First-principles data

1. NbWTe4, sheet, +3% biaxial strain in its plane: LDA work function φ 5.26 eV
2. wurtzite CdS [P63mc], -2.4% biaxial strain in the (0001) plane, other dimensions held: Stillinger-Weber (force field) (remark: without LO-TO splitting) highest Γ-point phonon frequency 399 cm^-1 [experiment: CdS (F-43m): highest zone-centre phonon = 246 cm⁻¹ (film, 4.1 nm, 100 K, in situ resonant Raman)]
3. AgAuS [Cmcm, #63]: PBE (remark: doubtful: it relaxed to a cell whose proportions differ from the given one's by over 8%) me* 0.18 m_0
4. ordered Sn0.5Ge0.5Si2N4 [Pm, #6], (001) in-plane biaxial strain of +3%, no out-of-plane cell relaxation: GFN1-xTB (tight binding) E_strain 21.46 meV atom⁻¹, mean in-plane normal stress in the tension-positive convention 9.296 GPa
5. zinc-blende SnC: HSE06@PBE theoretical bandgap energy 1.33 eV
6. Fe3GaC [Pm-3m, #221], ferromagnetic order: LDA net magnetization 0.60 μB per atom
7. TiWO5 [Pm], -3.6% uniaxial strain along [001]: PET-MAD-S 1.6 (machine-learned potential) volume per atom 11.7 A^3/atom
8. SbInSeTe2, two-dimensional structure: PBEsol (remark: doubtful) E_vac − E_VBM 4.81 eV
9. IrRh2NiAl4 [Pmm2, #25]: PBEsol volume per atom 12.9 A^3/atom
10. La2FeAlO6 [R-3, #148], under biaxial strain of +1% in the (0001) plane: PBE net magnetization 0.50 μB per atom
11. LaFe2BiO6 [R32]: PBEsol formation energy per atom -1.88 eV per atom
12. TaNbNi2Al4 [Cm], at 5 GPa: PBEsol volume per atom 14.0 A^3/atom
13. ordered Sn0.5Ge0.5Se0.5Te0.5 [Pm, #6]: rev-vdW-DF2 volume per atom 27.8 A^3/atom
14. AuCuP [P4/nmm]: PBE (remark: doubtful: it includes the strain energy of another functional's geometry) formation energy per atom 0.26 eV per atom
15. Au2CuIn [P3m1]: PW91 theoretical bandgap energy 0.00 eV
16. cuprite (Cu2O), +4.5% [110] uniaxial strain: PBE+D4 lowest optical-branch frequency at the BZ center (negative for an imaginary mode) 64.57 cm^-1